Ni2GaAl (P4/mmm) | MACE-MPA-0 (machine-learned potential) | volume per atom 12.2 Å3/atom
PdNiTe4 (P2/m) | DFT-PBE | volume per atom 25.0 Å3/atom
hexagonal La2O3 (P-3m1) | MACE-MPA-0 (machine-learned potential) | volume per atom 16.5 Å3/atom; vs experiment: La2O3 (Ia-3): volume 18.62 Å³/atom (diffraction)
alpha-zirconium | DFT-PBE | volume per atom 23.4 Å3/atom; vs experiment: volume 23.28 Å³/atom (diffraction)
ordered Zr0.5Ti0.5N (P4/mmm, #123), 1 + 1 superlattice | DFT-PBEsol | volume per atom 10.7 Å3/atom
La2CF (R-3m) | PET-MAD-S 1.6 (machine-learned potential) | volume per atom 19.8 Å3/atom
Ru2IrNi (I4/mmm) | MACE-MPA-0 (machine-learned potential) | volume per atom 13.4 Å3/atom
NiCuRu4 (P-3m1, #164), 1 + 1 superlattice | DFT-PBEsol | volume per atom 12.8 Å3/atom
PdNiPt2Ge4 (Pm, #6), 1 + 1 superlattice | DFT (LDA) | volume per atom 15.2 Å3/atom
Pt2SrBaAs2 (P-6m2, #187), 4 + 4 superlattice | DFT (LDA) | volume per atom 23.8 Å3/atom
CdMg3Se4 (Cm) | WC | volume per atom 27.3 Å3/atom
β-SrSi2 (I41/amd) | PET-OMat-S (machine-learned potential) | volume per atom 23.0 Å3/atom; vs experiment: volume 22.63 Å³/atom (diffraction)
TiSi2C3 (P63mc, #186) | DFT-r2SCAN | volume per atom 11.2 Å3/atom
BaSrTi2O6 (BST50) (Pmm2, #25), 1 + 1 superlattice | DFT-PBE | volume per atom 12.8 Å3/atom
B1 magnesium telluride | DFT-PBEsol | volume per atom 26.2 Å3/atom; vs experiment: MgTe (P63mc): volume 33.00 Å³/atom (diffraction)
CrNiAs (Pmm2) | PET-OMat-S (machine-learned potential) | volume per atom 13.5 Å3/atom; vs experiment: CrNiAs (P-62m): volume 13.09 Å³/atom (diffraction)
fluorite-type strontium chloride (Fm-3m, #225) | PET-MAD-S 1.6 (machine-learned potential) | volume per atom 28.5 Å3/atom; vs experiment: volume 28.23 Å³/atom (diffraction)
NbSSe (P-6m2, #187) | PBE+D3(BJ) | volume per atom 19.3 Å3/atom
MoReW6 (P2/m, #10), 1 + 1 superlattice | DFT-PBEsol | volume per atom 15.5 Å3/atom
ordered Mg0.5Zn0.5Se (Pmc21, #26), 3 + 3 superlattice | BLYP+D3 | volume per atom 24.8 Å3/atom
GeSiO4 (Pmn21) | rigid-ion Morse (force field) | volume per atom 8.9 Å3/atom
Li2AgSb (Fm-3m, #225) | DFT-PBE (remark: doubtful: the cell's symmetry or starting geometry may have kept it from a lower structure) | volume per atom 17.8 Å3/atom; vs experiment: Li2AgSb (F-43m): volume 17.83 Å³/atom (diffraction)
TiHfSi2O8 (Cmmm, #65), 1 + 1 superlattice | AM05 | volume per atom 9.6 Å3/atom
tetrataenite (FeNi) | SevenNet-0 (machine-learned potential) | volume per atom 11.3 Å3/atom; vs experiment: volume 11.49 Å³/atom (diffraction)
ordered GaAs0.5P0.5 (P-4m2, #115), 2 + 2 superlattice | DFT-PBE | volume per atom 22.2 Å3/atom
Pd2CoNiSi4 (P4mm), 1 + 1 superlattice | optB88-vdW | volume per atom 13.3 Å3/atom
MoNbSSeTe2 (P3m1, #156), 2 + 2 superlattice | rev-vdW-DF2 | volume per atom 22.8 Å3/atom
Cu2NiCo (P2/c, #13), 2 + 2 superlattice | MACE-MPA-0 (machine-learned potential) | volume per atom 11.4 Å3/atom
Nb2Ta2CN2 (Pmm2, #25), 2 + 2 superlattice | DFT-PBEsol | volume per atom 11.8 Å3/atom
PbSiC2 (P63mc) | PET-OMat-S (machine-learned potential) | volume per atom 14.4 Å3/atom
W2Ta2TiZr (Pmna, #53), 2 + 2 superlattice | DFT-PBEsol | volume per atom 17.6 Å3/atom
LiNaSb2Se4 (P21/m, #11), 2 + 2 superlattice | DFT-PBE | volume per atom 25.9 Å3/atom